PBE0@PBE predicts that a 2D sheet of ordered W₀.₅Mo₀.₅Se₂ has a calculated smallest direct gap of 2.651 eV.

HSEsol gives HfSSe (space group P3m1) (P3m1-type order, 38% pairs of dissimilar atoms) a calculated band gap of 0.8 eV.

r2SCAN predicts that Si₂CGe (space group P4̄m2) (+2% axial strain in the [110] direction) (remark: doubtful) has a density of states within about 0.2 eV of the Fermi level of 0.024 states/eV per atom.

PBE predicts that Al₃P₂As (space group P3m1) has an electron effective mass of 0.37 m_e.

optB88-vdW predicts that Hf₃Ni (space group P6₃/mmc) (at p = 5 GPa) has a density of states within about 0.2 eV of the Fermi level of 1.055 states/eV per atom.

PBEsol gives LaBiO3 (space group R3c) (+2% uniaxial strain along [0001]) a mean transverse strain of -0.435 %.

HSE06 gives GeSi₂ (space group P3m1) a calculated smallest direct gap of 1.788 eV.

PBEsol predicts that ordered HfSnS₃.₅Se₀.₅ (space group Cm) (-1% isotropic strain within the (001) plane) has a volume of 23 Å³/atom.

rev-vdW-DF2 gives GaP (space group P6₃/mmc) a volume of 25 Å³/atom. Measurements on GaP (F-43m) find a volume of 20.24 Å³/atom (diffraction).

PBE gives Mn₅O₈ (space group C2/m) a largest spin moment on one atom of 4.508 μB. In experiments on it, the ordered moment is 2.4 μB (for Mn, 9 K, neutron powder diffraction).

PBEsol+SOC gives GaBAs₂ (space group P4̄m2) a hole mass (harmonic mean over directions) of 0.148 m_e.

HSE06 gives TiSnS₃Se (space group P3m1) (+1.6% isotropic strain within the (0001) plane) (remark: doubtful: the step to a band edge, which was taken from another method's bands, may not hold here) a calculated band gap of 0.7 eV.

PET-OMAD-S (machine-learned potential) gives LiPtIn2 (space group Fm-3m) a volume of 17 Å³/atom.

HSE03 predicts that hexagonal CsMgCl₃ (+0.75% axial strain in the [0001] direction) has a calculated band gap of 6.2 eV. As measured, unstrained CsMgCl3 (P63/mmc) has a band gap of 8.5 eV.

vdW-DF-C09 gives InB₃N₄ (space group Imm2) (remark: doubtful: the gap is so narrow that the bands may be crossed or inverted) a calculated band gap of 0.1 eV.

MACE-MPA-0 (machine-learned potential) predicts that Ta3W2Al5 (space group P4/mmm) has a formation energy of -0.1 eV/atom.

rev-vdW-DF2 predicts that ordered Mo₀.₅W₀.₅S₀.₅Se₁.₅ (space group P3m1) has a formation energy of -0.7 eV/atom.

PBEsol predicts that PbMgSSe (space group R3m) has a formation energy of -0.9 eV/atom.

PBEsol gives antiferrodistortive SrTiO₃ (+0.75% isotropic strain within the (001) plane) a lowest optical phonon at the zone centre (negative if imaginary) of -111.6 cm⁻¹, a mean electronic relative permittivity of 6.381 and a long-wavelength refractive index (mean over directions) of 2.526. Experiment gives unstrained SrTiO3 (Pm-3m) an electronic permittivity of 6.1 (from refractive index squared). Experiment gives unstrained SrTiO3 (cubic perovskite, Pm-3m) a refractive index of 2.38 (at 633 nm, 298 K).

WC predicts that Rh₂Ni₃Al₁₀ (space group P4/mmm) (+4.5% isotropic strain within the (001) plane) has a density of states within about 0.4 eV of the Fermi level of 0.404 states/eV per atom.

PBE+D2 gives ordered MoS₁.₂₅Se₀.₇₅ (space group Cm) (-3.6% isotropic strain within the (100) plane) a calculated band gap of 0.8 eV.

optB88-vdW predicts that NbMoSe₄ (space group P6̄m2) has a formation energy of -0.7 eV/atom.

GW (G₀W₀@PBE) predicts that ordered Sn₀.₅Ge₀.₂₅Si₀.₂₅O₂ (space group Cmmm) (-2.4% axial strain in the [001] direction) has a calculated smallest direct gap of 3.431 eV.

SevenNet-0 (machine-learned potential) gives In₅Ga₂PAs₆ (space group R3m) (+0.75% isotropic strain within the (0001) plane) a volume of 28 Å³/atom.

r2SCAN+D3(BJ) gives FeOCl-type ZrNBr (-1.6% isotropic strain within the (001) plane) a hole mass (harmonic mean over directions) of 0.817 m_e, an energy relative to the unstrained cell of 7.374 meV/atom and a mean in-plane stress, positive in tension of -3.393 GPa.

PBE gives Ru₂PtNiAl₄ (space group Pm) a formation energy of -0.4 eV/atom.

GFN1-xTB (tight binding) gives PbSi₇C₈ (space group P3m1) a calculated smallest direct gap of 2.403 eV.

MACE-MPA-0 (machine-learned potential) gives PdAuSn8 (space group C222) (+1.5% biaxial strain in the (001) plane) an energy relative to the unstrained cell of 2.679 meV/atom and a mean in-plane stress, positive in tension of 1.101 GPa.

PBEsol gives AlAsO4 (space group P3121) a volume of 14 Å³/atom. Experimentally, AlAsO4 (P3121) has a volume of 13.61 Å³/atom (173 K, diffraction).

SevenNet-l3i5 (machine-learned potential) gives TaVS₂ (space group R3̄m) (remark: doubtful: it relaxed to a cell whose proportions differ from the given one's by over 8%; without LO-TO splitting) a highest zone-center phonon of 270 cm-1.

r2SCAN gives TiTaNbSi₆ (space group P2) a volume of 14 Å³/atom.

r2SCAN gives a 2D sheet of Bi₃SbTe₆ (in-plane εxx = εyy = +0.8%) a calculated band gap of 1.0 eV.